DFT results

| crystal | space group | theory | remark | bulk modulus in HSE06 [GPa] | shear modulus in HSE06 [GPa] | Young's modulus in HSE06 [GPa] | experiment |
|---|---|---|---|---|---|---|---|
| SnTiO4 | Cmmm | HSE06 hybrid DFT | - | 227 | 114 | 292 | - |
| ZnIn2GeO6 | R3 | HSE06 hybrid DFT | - | 137 | 65 | 168 | - |
| orthorhombic copper germanate | - | HSE06 hybrid DFT | relaxed again to an a axis 10% longer than its try's | 29 | 21 | 50 | bulk modulus 40 GPa |
| Ag5YBa2S6 | C2/m | HSE06 hybrid DFT | - | 55 | 24 | 62 | - |
| CuNbO3F | P-1 | HSE06 hybrid DFT | - | 89 | 45 | 115 | - |
| BaPb3O4 | P-62c | HSE06 hybrid DFT | - | 29 | 16 | 40 | - |
| InYSe3 | R3m | HSE06+D3 | - | 42 | 21 | 53 | - |
| InCl3 | C2/m | HSE06+D3 | - | 17 | 9 | 23 | - |
| ordered Ga0.75Al0.25N | Pm | HSE06 hybrid DFT | - | 202 | 119 | 299 | - |
| Ca4PtO6 | R-3c | HSE06 hybrid DFT | - | 118 | 55 | 142 | - |
| GaSc3O6 | R-3 | HSE06 hybrid DFT | - | 190 | 88 | 229 | - |
| HfSe2S | P21/m | HSE06+D3 | relaxed again to a volume 9% smaller than its try's | 50 | 32 | 79 | - |
| CdCuAgGeSe4 | I-4 | HSE06 hybrid DFT | - | 55 | 20 | 54 | - |
| ScNH3Cl3 | P-1 | HSE06+D3 | - | 17 | 7 | 18 | - |
| HfZrSeS5 | Pm | HSE06+D3 | relaxed again to a volume 9% smaller than its try's | 51 | 28 | 70 | - |
| Ga10CdO16 | R3m | HSE06 hybrid DFT | - | 185 | 72 | 192 | - |
| Sn2CaO3 | Pnma | HSE06 hybrid DFT | - | 40 | 24 | 61 | - |
| LiNbO3-type zinc metastannate | - | HSE06 hybrid DFT | - | 196 | 86 | 225 | - |
| SnBeAg2S4 | I-42m | HSE06 hybrid DFT | - | 64 | 24 | 64 | - |
| hafnium silicate | I41/amd | HSE06 hybrid DFT | - | 235 | 114 | 294 | Young's modulus 297 GPa (powder, nanoindentation) |
| InScS3 | Cmc21 | HSE06+D3 | - | 47 | 22 | 58 | - |
| beta-cadmium uranate | - | HSE06 hybrid DFT | - | 132 | 45 | 121 | - |
| Zn3MoN4 | Pmn21 | HSE06 hybrid DFT | - | 156 | 66 | 175 | - |
| calcite-type vanadium borate | - | HSE06 hybrid DFT | - | 207 | 102 | 262 | - |